When CdMgSSe [R3m, rhombohedral] is calculated with LDA, the calculated band gap is 1.27 eV.
We ran AM05 on SrMn2Sb2 [P-3m1] (remark: not the ground state) and found that its calculated band gap is 0.00 eV.
As measured, unstrained FeSi (B20 cubic chiral, P213) has a band gap of 0.06 eV (single crystal, electrical resistivity). We ran MVS on FeSi [Pm3̄m, cubic] ((001) plane strained biaxially by +3%, remaining dimensions unchanged) and found that its calculated band gap is 0.00 eV.
We ran MS1 on V₂HfN [P4/nmm, tetragonal] and found that its calculated band gap is 0.00 eV.
When Al₆RuNiRh₄ [I4/mmm, tetragonal] is calculated with PBEsol, the calculated band gap is 0.00 eV.
When HfZr5Ga3N3 [Cm] is calculated with HSEsol, the calculated band gap is 0.00 eV.
We ran r2SCAN+D3(BJ)-ATM on TaLi₇O₆ [R3, rhombohedral] (ε_[0001] = -2.4%, uniaxial) and found that its calculated band gap is 4.99 eV.
When CsKAgSb [P21/m] (-3.6% biaxial strain in the (001) plane) is calculated with DD-r2SCANH, the calculated band gap is 1.91 eV.
When BiIn₂SbS₆ [Pmn2₁, orthorhombic] ((100) biaxial strain, ε = -0.75%) is calculated with HSE06, the calculated band gap is 2.24 eV.
When MoNbN [P4/nmm, tetragonal] ((001) biaxial strain, ε = -2%) is calculated with r²SCAN, the calculated band gap is 0.00 eV.
We ran HSE06 on HgP₂ [Pna2₁, orthorhombic] (ε_[001] = +1.5%, uniaxial) and found that its calculated band gap is 1.93 eV.
When Ti₂SnS₆ [C2/m, monoclinic] is calculated with revTPSS, the calculated band gap is 0.47 eV.
When Al₂Pt₂YMg [P3̄m1, trigonal] is calculated with HSE06, the calculated band gap is 0.00 eV.
When CuSr₂LiO₄ [P4/mmm, tetragonal] is calculated with HSE06 (remark: doubtful: two programs disagree under PBEsol), the calculated band gap is 1.88 eV.
When VS₂ [Pa3̄, cubic] is calculated with LDA, the calculated band gap is 0.17 eV.
When ZnHgCd₄S₆ [P3m1, trigonal] is calculated with TASK, the calculated band gap is 1.85 eV.
We ran HSE06 on ordered HgSe₀.₅Te₀.₅ [I4̄2d, tetragonal] (keeping the Cd₂SeTe lattice) and found that its calculated band gap is 0.00 eV.
We ran HSE06 on MgZn4S5 [I-4] and found that its calculated band gap is 3.59 eV.
When AlIn₂BAs₄ [Amm2, orthorhombic] (external pressure of 4 GPa) is calculated with r²SCAN, the calculated band gap is 0.00 eV.
We ran mBEEF on Zr2CoIr3In2 [C222] and found that its calculated band gap is 0.00 eV.
We ran HSE06 on AlIn₂ [I4/mcm, tetragonal] and found that its calculated band gap is 0.00 eV.
When AlKSiO₄ [I4̄, tetragonal] is calculated with HSE06, the calculated band gap is 6.47 eV.
When CuScBaTe₃ [Cmcm, orthorhombic] is calculated with PBEsol (remark: doubtful: the gap is so narrow that the bands may be crossed or inverted), the calculated band gap is 0.07 eV.
We ran LDA on AlCu₂Ti [F4̄3m, cubic] (keeping the TiCu₂Ga lattice) and found that its calculated band gap is 0.00 eV.